First-principles data

Calculations on Li3SbS4 (I4/mmm) with mBEEF yield a ΔH_f of -0.80 eV/atom.

With RPA@r2SCAN, we obtain for Zr2WAl (P4/mmm) a ΔH_f of -0.19 eV/atom.

With GLLB-SC, we obtain for AgCd₂AlSe₄ (Cm) (+3% uniaxial strain along [100]) a calculated energy gap of 1.15 eV.

With DFT (r2SCAN), we obtain for Ba₂CoPtN (P4/mmm) (at 6 GPa) a D(E) averaged from about 0.4 eV below to about 0.4 eV above E_F of 0.310 states/eV per atom and a max. atomic spin moment m_s of 1.355 μ_B.

Calculations on Hf3WCo2Ge3 (Amm2) with SevenNet-0 (machine-learned potential) (remark: doubtful: it relaxed to a cell whose proportions differ from the given one's by over 8%) yield an average volume per atom of 16.0 Å³/atom.

With DFT (PBEsol), we obtain for Al₄NAs₃ (Amm2) a ΔH_f of -0.43 eV/atom.

Calculations on C₂H₂N₂S₂ (Pbca) (at 4.5 GPa) with HSE06+D3(BJ) (remark: doubtful: the cells may differ in a second way, such as a distortion that only some of them made, so their differences needn't come from the stated change; without LO-TO splitting) yield a highest optical phonon frequency at Γ of 3249 cm^-1.

Calculations on LaAu (Pm3̄m) with DFT (r2SCAN) yield a ΔH_f of -0.86 eV/atom.

With DFT (r2SCAN), we obtain for Mg₈SeTe₇ (Fmm2) an average volume per atom of 32.7 Å³/atom.

With TASK, we obtain for Mg3Nb2O8 (C2/m) a median optical transition energy of 9.584 eV.

Calculations on HfCo₆Ge₆ (P6/mmm) with PET-OMat-S (machine-learned potential) yield a ΔH_f of -0.31 eV/atom.

Calculations on Pb2Cr3As2O2 (I-4m2) (-3% biaxial strain in the (001) plane) with DFT (PBEsol) yield a net magnetization of 0.36 Bohr magnetons per atom.

With DFT (r2SCAN), we obtain for K2MnS2 (Ibam) (+1.5% uniaxial strain along [100], other dimensions held) an electron effective mass of 3.24 m0.

Calculations on NbMoWPt₂Si₆ (P1) (P1 order with 100% unlike pairs) with DFT (r2SCAN) yield a ΔH_f of -0.28 eV/atom.

Calculations on chalcopyrite silver gallium telluride with MS0 yield an average volume per atom of 30.0 Å³/atom. In experiments on it, the volume is 29.51 Å³/atom (diffraction).

With DFT (r2SCAN), we obtain for Cd₄MgS₄Te (Imm2) a Debye temperature from elastic wave velocities of 213.8 K.